## ZrGeO4 (I4_1/a, #88), (001) surface, t_film = 7.9 Å
HSE06@PBE results
theoretical minimum vertical band gap: 5.935 eV

## NbTaLi2O6 (R3, #146)
AM05 results
bulk modulus B0: 112 GPa

## MnSe2 (Pa-3, #205)
DFT-LDA results
remark: not the ground state
DOS near EF (about ±0.4 eV): 0.838 states/eV per atom
spin polarization near EF: -86.48 %
largest single-site spin moment (m_max): 1.194 Bohr magnetons
expt.: MnSe2 (pyrite, Pa-3): ordered moment = 5 μB (for Mn)

## rock-salt YN (Fm-3m)
GGA-PBEsol results
remark: doubtful: the gap is so narrow that the bands may be crossed or inverted
theoretical Eg: 0.08 eV
expt.: band gap = 1.5 eV

## BaSrHf2O6 (P4/mmm)
GGA-PBE results
formation enthalpy: -3.31 eV per atom

## beta-GaS (P63/mmc)
DFT-LDA results
remark: doubtful: it includes the strain energy of another functional's geometry
formation enthalpy: -0.72 eV per atom
expt.: formation enthalpy = -209.2 kJ/mol (298 K)

## Al2PbS4 (Cccm, #66), neutral interstitial F (F_i), relative to the pure elements, supercell of 28 atoms
SevenNet-l3i5 (machine-learned potential) results
defect formation energy: -2.25 eV

## GeS (R3m, #160), (11-20) surface, t_film = 15.0 Å
RPBE results
remark: doubtful: the cells may differ in a second way, such as a distortion that only some of them made, so their differences needn't come from the stated change
theoretical minimum vertical band gap: 0.779 eV
expt.: bulk GeS (Pnma): smallest direct gap = 1.7 eV (single crystal, 20 K, photoreflectance)

## hexagonal GaN, C-for-N substitution (C_N), -0.75% (0001) epitaxial strain, dopant fraction 1/18
MACE-MPA-0 (machine-learned potential) results
substitution energy E_sub: 2.68 eV

## Mo3S4SeTe (Cm, #8), I-for-S substitution (I_S) (site 1 of 4), substitution level 1/20
DFT-LDA results
theoretical largest energy gap near the Fermi level: 0.727 eV
theoretical E_LUMO − E_HOMO: 0.000 eV

## Fe2PtNi (Pmmm)
GGA-PBE results
formation enthalpy: -0.14 eV per atom

## ZnHg5Se3Te3 (Cm, #8)
r²SCAN results
calculated density: 7.447 g/cm3
nearest-neighbor distance averaged over all atoms: 2.671 angstrom
cell length a: 16.59 angstrom
lattice constant b: 4.453 angstrom
unit-cell parameter c: 10.59 angstrom
β (conventional cell): 105.7 degrees

## Sn2CuAu (P-3m1, #164), (11-20) surface, t_film = 8.5 Å
GGA-PBE results
remark: doubtful: it includes the strain energy of another functional's geometry
E_surf: 0.65 J m-2

## SnZnBeGeP4 (I-4, #82), (100) surface, t_film = 10.8 Å
revPBE results
remark: doubtful: the gap is so narrow that the bands may be crossed or inverted
theoretical Eg: 0.05 eV

## GeSi2O6 (C2, #5), neutral missing Ge atom (v_Ge), 36 atoms/cell
GGA-PBEsol results
net magnetic moment of the simulation cell (spin only): 4 Bohr magnetons
largest single-site spin moment (m_max): 0.671 Bohr magnetons

## SnGe (F-43m)
PET-MAD-S 1.6 (machine-learned potential) results
atomic volume: 29.1 Å^3/atom

## MoWNb (Fmm2, #42)
DFT-LDA results
DOS near EF (about ±0.2 eV): 0.497 states/eV per atom
⟨vF⟩: 7.890 10⁵ m/s

## Ti4CN3 (P4/mmm, #123), (110) surface, t_film = 6.4 Å
GGA-PBE results
theoretical Eg: 0.00 eV

## orthorhombic CaCl2 (Pnnm, #58)
GGA-PBEsol results
remark: doubtful: the cells may differ in a second way, such as a distortion that only some of them made, so their differences needn't come from the stated change
εs: 7.1
expt.: static permittivity = 10.5 (deformed rutile)

## rock-salt HfN (Fm-3m), (001) surface, 9.0 Å film
r²SCAN results
DOS near EF (about ±0.2 eV): 0.444 states/eV per atom

## CoAgSrAs2 (P4/nmm, #129), (100) surface, t_film = 8.7 Å
revPBE results
remark: doubtful: it includes the strain energy of another functional's geometry
E_surf: 0.69 J m-2

## Bi3Se4 (R-3m, #166)
rVV10 results
remark: doubtful: it includes the strain energy of another functional's geometry
formation enthalpy: -0.30 eV per atom
expt.: formation enthalpy = -204.5 kJ/mol (powder, 298 K, EMF of concentration cells)

## SnZrSe4 (C2/m, #12)
r2SCAN+rVV10 results
DOS near EF (about ±0.4 eV): 0.194 states/eV per atom

## Al3Ga2InAs4P2 (P1, #1)
GGA-PBEsol results
electron band mass: 0.09 m_0

## NbWSe4 (C2/m), sheet, 1 layer
r2SCAN+D3(BJ) results
energy of cleavage: 0.47 J m-2

## Hf2ZrSnO8 (I-42m)
GGA-PBEsol results
remark: doubtful: it includes the strain energy of another functional's geometry
formation enthalpy: -3.06 eV per atom

## Co2Fe2Mn (Imm2, #44), (010) surface, t_film = 6.9 Å
GGA-PBEsol results
remark: doubtful
WF: 4.79 eV

## Cu3AgO2 (R-3m)
DFT-LDA results
direction-averaged hole mass mh (harmonic mean): 0.419 m_0
GH: 12.78 GPa
Young's modulus E in the Hill approximation: 36.84 GPa
highest phonon frequency at q = 0 for the cell used in the calculation: 648.9 cm^-1
Hill-averaged Poisson ratio: 0.441
aggregate compressional wave velocity VP: 4.160 km s⁻¹

## MoTe2, two-dimensional (2D) nanosheet
HSE results
VBM depth below vacuum: 5.23 eV

## NaSbTe2 (R-3m, #166), (11-20) surface, t_film = 4.4 Å
PBE0@PBE results
E_vac − E_CBM: 2.51 eV

## WCoP (Pnma, #62), Hf-for-W substitution (Hf_W), substitution level 1/8
GGA-PBEsol results
substitution energy E_sub: -1.85 eV

## In6P2Sb3As (Pmm2, #25)
HSE06+D4 results
theoretical Eg: 0.25 eV